ordered Ga0.8Al0.2P(100) surface [Imm2], 3.9 Å slab by DFT (r2SCAN) → electron affinity 3.6 eV
Ga3N2As [P3m1], silicon dopant on a nitrogen site (SiN) (site 1 of 2), substituted fraction x = 1/8 by DFT (r2SCAN) → lattice constant a 3.482 Å, lattice constant c 8.853 Å, mean distance from the doped site to its 4 nearest neighbours 2.278 Å, change in volume per atom 4.868 %
chalcopyrite ZnGeP2 [I-42d], As substituting for P, 1 in 16 by DFT-PBEsol → substitution energy 0.2 eV
Na2H8AsPO10 [Pm] by SCAN → electron effective mass 0.67 m_e
Al2Ir [P4/mmm], neutral Ir-on-Al antisite, 24-atom cell by DFT-PBE → density of states within about 0.4 eV of the Fermi level 0.333 states/eV per atom
Al2Ga3InP2As4 [Pm] by GFN1-xTB (tight binding) → volume 23 Å³/atom
SnZrS2Se2 [P3m1], indium dopant on a tin site (InSn), substituted fraction x = 1/4 by hybrid DFT (HSE06) (remark: doubtful) → computed widest gap near the Fermi level 1.083 eV, net spin moment of the cell 0.000 μB, largest spin moment on one atom 0.000 μB
AlB2-type scandium diboride by DFT-PBE → lattice constant a 3.144 Å, lattice constant c 3.528 Å, density 3.660 g/cm³, mean distance to the nearest neighbour 2.054 Å, mean distance from Sc to its 12 nearest neighbours 2.531 Å [experiment: a = 3.146, c = 3.517 Å (AlB2 type), density 3.665 g/cm³ (AlB2 type, calculated from lattice constants, X-ray)]
calcite LuBO3 [R-3c] by DFT-PBE → lattice constant a 4.921 Å, lattice constant c 16.20 Å, density 6.853 g/cm³, mean distance to the nearest neighbour 1.558 Å, mean distance from Lu to its 6 nearest neighbours 2.234 Å [experiment: a = 4.914, c = 16.21 Å (powder diffraction); LuBO3 (phase not stated): density 6.9 g/cm³]
MnV3Ta2 [R-3m], neutral tantalum vacancy defect (Va_Ta), supercell size: 24 atoms by DFT-PBEsol → density of states within about 0.4 eV of the Fermi level 0.908 states/eV per atom
TaTiSi4 [Amm2], neutral titanium vacancy defect (VTi), supercell size: 30 atoms by DFT (r2SCAN) → density of states within about 0.4 eV of the Fermi level 0.307 states/eV per atom
TiW6 [C2/m], (110) surface, 8.6 Å film by DFT (LDA) → density of states within about 0.2 eV of the Fermi level 0.795 states/eV per atom